DFT results

IrPdSi₂Sr (I4̄m2)
functional: DFT (r2SCAN)
DOS(EF) (with SOC): 0.56 per eV per atom

NiSb₇Zr₃ (Pnma)
functional: DFT (r2SCAN)
mean Bader charge on zirconium atoms: 1.45 e
mean Bader charge on nickel atoms: -0.28 e
mean Bader charge on antimony atoms: -0.58 e

Au₆Ca₅In (Immm)
functional: DFT (r2SCAN)
intensity reflection coefficient at 450 nm: 53 %
intensity reflection coefficient at 550 nm: 62 %
intensity reflection coefficient at 633 nm: 70 %
intensity reflection coefficient at 650 nm: 71 %

Ir₂Mg₂Zn₃ (C2/m)
functional: DFT (r2SCAN)
DOS(EF) (with SOC): 0.27 per eV per atom
SOC-corrected cohesive energy: 3.21 eV atom⁻¹

Ge₅La₂Rh₃ (Ibam)
functional: DFT (r2SCAN)
calculated bandgap energy: 0.00 eV
measured: band gap 0 eV (a metal, no gap)

Au₂CaGeSn (P4/nmm), 119Sn Mössbauer effect
functional: DFT (r2SCAN)
Sn isomer shift δ (vs. CaSnO₃ or SnO₂): 2.19 mm/s
electric quadrupole splitting at the tin nucleus: 0.65 mm/s
Vzz at the Sn nucleus: -7.86 ×10²¹ V/m²
EFG asymmetry parameter η at the Sn site: 0.00

Bi₂GaIn₄ (Cmmm)
functional: r²SCAN+rVV10
calculated density: 8.13 g cm⁻³

GdKTe₃Zn (Cmcm)
functional: r²SCAN+rVV10
a-axis hole effective mass: 0.20 m0
hole mass along the b-axis: 1.8 m0
c-axis hole mass mh,c: 2.4 m0

O₇Si₂VZr (C2)
functional: hybrid DFT (HSE06)
calculated bandgap energy: 3.07 eV

Au₂Pd₃Zn (Cmmm)
functional: DFT (r2SCAN)
volume-normalised absorption cross-section of a small spherical particle in water over 400–700 nm: 20 μm²/μm³
volume-normalised absorption cross-section of a small spherical particle in water over 700–1350 nm: 4.4 μm²/μm³

Cu₂Ga₂LaY₂ (R3̄m)
functional: DFT (r2SCAN)
perceptual lightness L*: 77
redness (a*): 2
b*: 7
C*ab: 8

F₁₁LiOV₃ (P2₁)
functional: r²SCAN+U+rVV10
Vzz at the Li nucleus: 0.068 ×10²¹ V/m²
EFG asymmetry parameter η at the Li site: 0.29
modulus of the lithium nuclear quadrupole coupling e²Qq/h: 0.066 MHz
frequency of the uppermost Li NQR line: 0.033 MHz
Vzz at the O nucleus: 2.88 ×10²¹ V/m²
EFG asymmetry parameter η at the O site: 0.59

LaIrZn11 (C2/m)
functional: DFT (r2SCAN)
width of the hyperbolic region: 0.00 eV
average interband contribution to Im(ε) in the 800–2500 nm range: 55

FeGa₂Rh₃ (P4/mmm)
functional: DFT (r2SCAN)
Fe 3d orbital occupancy per atom: 6.4
Fe 3d-band center vs. EF (occupied states): -4.04 eV
Rh 4d orbital occupancy per atom: 8.4
Rh 4d-band center vs. EF (occupied states): -3.22 eV
Ga 4s orbital occupancy per atom: 1.0
Ga 4s-band center vs. EF (occupied states): -8.18 eV

Tl3DyTm2Se6 (C2/m)
functional: r²SCAN+rVV10
VB1–VB2 splitting: 0.99 eV

Sr2PaScSb4 (P2/m)
functional: r²SCAN + SOC
valence-band spin splitting Δv: 0.00 meV
spin-splitting coefficient αVB: 0.00 eV Å
spin splitting of the conduction band: 0.00 meV
spin-splitting parameter α of the conduction band: 0.00 eV Å

beta-Br₈Nb₃
functional: r²SCAN+rVV10
n-type DOS effective mass: 9.6 m0
conduction band effective density of states Nc at room temperature: 7.4e+20 per cm³
energy offset of the next same-spin conduction band: 0.19 eV
hole mass: 5.8 m0
hole DOS effective mass: 6.5 m0
effective DOS Nv (T = 300 K): 4.1e+20 per cm³

Al₃Pt₄Y (R3̄m)
functional: DFT (r2SCAN)
bulk modulus B: 148 GPa

C₁₂H₉N₅PtS₂ (P1̄)
functional: r²SCAN+rVV10
E_hull: 247 meV atom⁻¹
E_coh: 5.13 eV atom⁻¹
calculated density: 2.41 g cm⁻³
ΔEf with SOC: 0.042 eV atom⁻¹

Ag₂Cr₂O₇ (P1̄)
functional: DFT (r2SCAN)
calculated change in the smallest direct energy gap per unit volumetric strain: 1.60 eV
bulk modulus under hydrostatic loading: 36.6 GPa

Po₈RbY₅ (C2/m)
functional: r²SCAN+rVV10
mean Bader charge on rubidium atoms: 0.84 e
mean Bader charge on yttrium atoms: 1.78 e
mean Bader charge on polonium atoms: -1.22 e

Co₄Ge₇Ti₄ (I4/mmm)
functional: DFT (r2SCAN)
resistivity × MFP, worst axis: 34.1 ×10⁻¹⁶ Ω m²

CsKOSe₂Si (P1̄)
functional: r²SCAN+rVV10
formation energy: -1.69 eV atom⁻¹

BaCoSi2 (Pmmn)
functional: DFT (r2SCAN)
resistivity × MFP, worst axis: 106 ×10⁻¹⁶ Ω m²

MnNiCuZn (F-43m)
functional: DFT (r2SCAN)
reflectance dip wavelength: 420 nm
R at the reflectance dip: 43 %

BiPtZr₆ (Pm3̄)
functional: DFT (r2SCAN)
ε″ (interband, 0.5 eV): 83
ε″ (interband, 0.75 eV): 58
ε″ (interband, 1 eV): 53
ε″ (interband, 1.25 eV): 50
ε″ (interband, 1.5 eV): 53
ε″ (interband, 2 eV): 24

CoPd₄Pt (C2/m)
functional: DFT (r2SCAN)
elastic shear modulus: 70.6 GPa
Young's modulus E: 189 GPa
Poisson ratio: 0.34
calculated density: 12.9 g cm⁻³
bulk modulus under hydrostatic loading: 193 GPa
universal elastic anisotropy (AU): 0.80

MgNiCu14 (Amm2)
functional: DFT (r2SCAN)
mean Bader charge on magnesium atoms: 1.58 e
mean Bader charge on nickel atoms: -0.38 e
mean Bader charge on copper atoms: -0.09 e

Au₂S₄SnSr (I222)
functional: r²SCAN+rVV10
hole DOS effective mass: 0.73 m0
effective DOS Nv (T = 300 K): 1.6e+19 per cm³
VB1–VB2 splitting: 1.17 eV

Se₅SnTeTl₂ (Cmc2₁)
functional: r²SCAN+rVV10
minimum Sn–Se interatomic distance: 2.48 Å
minimum Te–Se interatomic distance: 2.49 Å
minimum Tl–Se interatomic distance: 3.11 Å

MnO₄Sb (Pbcn)
functional: hybrid DFT (HSE06)
calculated Eg (direct): 2.18 eV
calculated E_gap with SO coupling: 2.18 eV

InSe₆Sr₅ (C2/m)
functional: r²SCAN+rVV10
E_hull: 77 meV atom⁻¹
E_coh: 4.40 eV atom⁻¹
calculated density: 4.78 g cm⁻³